First-principles data

- Al5As2Sb3 (R3m), (11-20) surface, 6.3 Å film: HISS theoretical Eg^dir 0.845 eV
- Al2Cu2Ca (P4/nmm, No. 129): HSE06 theoretical bandgap energy 0.0 eV
- spinel Si3N4: DD-PBE0 theoretical largest gap near EF 5.117 eV, theoretical gap between the highest occupied and lowest unoccupied levels 5.117 eV [experimental value: band gap 5.05 eV]
- PdAg2O2 (C2/m, No. 12), neutral missing oxygen atom, periodic cell with 35 atoms: RS-DDH theoretical largest gap near EF 1.155 eV, theoretical gap between the highest occupied and lowest unoccupied levels 1.155 eV